Simulation summary

Calculations on a (100) slab of Zn3SSeTe (Imm2) (6.0 Å thin film) with DFT (r2SCAN) yield an ionization potential (IP) of 5.49 eV.

With r2SCAN+SOC, we obtain for VPt4Pd2 (C2/m) (remark: doubtful: it includes the strain energy of another functional's geometry) a formation energy of -0.26 eV per atom.

Calculations on a neutral Sr monovacancy (V_Sr) in Sr2LuNbO6 double perovskite (40-atom supercell, referenced to the pure elements) with MS0 (remark: doubtful: it includes the strain energy of another functional's geometry) yield a defect formation enthalpy ΔHf of 8.83 eV.

With r2SCAN+rVV10, we obtain for the (10-10) surface of Mg4Rh2Ag3 (P-3m1) (7.7 Å film) a work function Φ of 3.96 eV.

Calculations on a (0001) slab of La2Pd6P (R-3m) (22.6 Å thin film) with r2SCAN+SOC yield a specific surface energy of 1.04 J/m2.

Calculations on a (110) slab of ordered Mg0.5Cd0.5S0.5Se0.5 (P4/mmm) (8.2 Å thin film) with DFT (PBEsol) yield a specific surface energy of 0.35 J/m2.

Calculations on a neutral Zr vacancy (site 3 of 4) in Zr8Ga4CN3 (P-3m1) (48-atom cell) with hybrid DFT (HSE06) yield a density of states N(E) averaged over approximately EF ± 0.4 eV of 0.298 states/eV per atom.

Calculations on K6MnTe4 (P6_3mc) with DFT (r2SCAN) yield a lattice parameter a of 10.98 angstrom and a c-axis lattice parameter of 8.386 angstrom. In experiments on K6MnTe4 (P63mc), a = 10.911, c = 8.387 Å (diffraction).

With DFT (r2SCAN), we obtain for ZrAg5 (C2/m) a lattice parameter a of 9.808 angstrom, a b-axis length of 2.933 angstrom, a c-axis lattice parameter of 8.329 angstrom, a calculated density of 9.673 g cm⁻³, a mean nearest-neighbour distance of 2.899 angstrom and a conventional unit cell angle β of 115.4 °.

With DFT (LDA), we obtain for a (001) slab of CoPt2 (Cmcm) (7.6 Å thin film) a work function Φ of 5.40 eV.

Calculations on a (001) slab of FeAu4 (I4/mmm) (9.9 Å thin film) with hybrid DFT (HSE06) (remark: doubtful: it includes the strain energy of another functional's geometry) yield a specific surface energy of 0.86 J/m2.

Calculations on a (11-20) slab of CoNi3Cu3 (R3m) (3.7 Å thin film) with SevenNet-0 (machine-learned potential) yield a specific surface energy of 1.91 J/m2.

Calculations on BaSrPtGe (R3m) with r2SCAN+SOC yield a calculated VBM–CBM gap of 0.00 eV.

Calculations on a (100) slab of RbLi2F3 (I4/mmm) (5.8 Å thin film) with DFT (PBEsol) yield an electron affinity (EA) of 1.09 eV.

With r2SCAN+D4, we obtain for a neutral Cd monovacancy (V_Cd) in CdAl2S3Se (P1) (35-atom supercell, referenced to the pure elements) (remark: doubtful: it includes the strain energy of another functional's geometry) a defect formation enthalpy ΔHf of 4.35 eV.

Calculations on Mo2Ga2C (P63/mmc) with PBEsol+DMFT yield a largest long-lived d-shell local moment in the paramagnetic state of 0.076 μB and a largest instantaneous d-shell magnetic moment of 1.738 μB.